Simulation summary

Q: What does r2SCAN give for trigonal AuAgCl6 (P312, #149) (external pressure of 1.5 GPa)?
A: The volume per atom is 22.6 A^3/atom.

Q: What does vdW-DF-C09 give for trigonal Mn2GeI6 (P-31m, #162)?
A: The largest local magnetic moment (spin contribution) is 4.592 μB.

Task: estimate the MACE-MPA-0 (machine-learned potential) result for tetragonal Hf6Ga2B (P4/mmm, #123).
Answer: volume per atom 19.0 A^3/atom

Q: What does r2SCAN give for orthorhombic BaCr3O4 (Cmmm, #65) (remark: not the ground state)?
A: The mean density of states in a window of roughly ±0.2 eV centred on EF is 0.248 states/eV per atom, the spin polarization around the Fermi energy is 79.88 % and the largest local magnetic moment (spin contribution) is 3.573 μB.

Q: What does EAM (force field) give for hexagonal MoCo3 (P-6m2, #187)?
A: The volume per atom is 12.6 A^3/atom.
Experiment gives MoCo3 (P63/mmc) a volume of 11.69 Å³/atom (diffraction).

Task: estimate the r²SCAN+D3(BJ)-ATM result for orthorhombic Sc4CSeS2 (Cccm, #66).
Answer: volume per atom 17.1 A^3/atom

Q: What does PBEsol give for tetragonal TlHBr2 (I4/mcm, #140) ([110]–[001] shear strain: +3%)?
A: The hole eff. mass (directional harmonic avg.) is 0.518 m_0, the strain-induced change in total energy is 0.510 meV/atom and the shear component of the stress tensor is 0.203 GPa.

Task: estimate the HSE06 result for fluorite-type PtSn2 ([110]–[001] shear strain: +4.5%).
Answer: computed energy band gap 0.00 eV

Q: What does OFR2 give for cubic TaIr2 (Fd-3m, #227)?
A: The volume per atom is 15.8 A^3/atom.

Q: What does PET-MAD-S 1.6+D3(BJ) (machine-learned potential) give for tetragonal Hg2Zn5S7 (I-4m2, #119) ((001) in-plane biaxial strain of -2%)?
A: The strain-induced change in total energy is 3.944 meV/atom and the average in-plane normal stress (+ tensile, − compressive) is -1.541 GPa.

Task: estimate the r2SCAN result for tetragonal Au3Ni5 (I-4m2, #119).
Answer: net magnetic moment μ 0.39 Bohr magnetons per atom

Task: estimate the SevenNet-0+D3(BJ) (machine-learned potential) result for rhombohedral CaS2C2O6F6 (R-3, #148).
Answer: formation energy per atom -1.76 eV/atom

Q: What does HISS give for monoclinic C6H4S4 (P21/c, #14) (external pressure of 6 GPa)?
A: The computed energy band gap is 2.01 eV.

Task: estimate the r2SCAN result for tetragonal Zr8Rh2FeNi (P4212, #90) ((001) in-plane biaxial strain of -0.75%).
Answer: mean density of states in a window of roughly ±0.4 eV centred on EF 1.073 states/eV per atom, strain-induced change in total energy 1.715 meV/atom and average in-plane normal stress (+ tensile, − compressive) -1.947 GPa

Q: What does HSE06 give for trigonal InSb4Se7 (P-3m1, #164) (remark: doubtful: it includes the strain energy of another functional's geometry)?
A: The formation energy per atom is -0.26 eV/atom.

Task: estimate the HSE06 result for triclinic In2SnS5 (P1, #1).
Answer: computed direct band gap 2.553 eV and hole eff. mass (directional harmonic avg.) 0.907 m_0